Simulation summary

DFT (PBE) predicts that TiS in R-3m has a volume of 15 Å³ per atom. In experiments on it, the volume is 14.86 Å³/atom (diffraction).
DFT-LDA gives L10 FePt in P4/mmm a volume of 13 Å³ per atom. As measured, it has a volume of 13.70 Å³/atom (diffraction).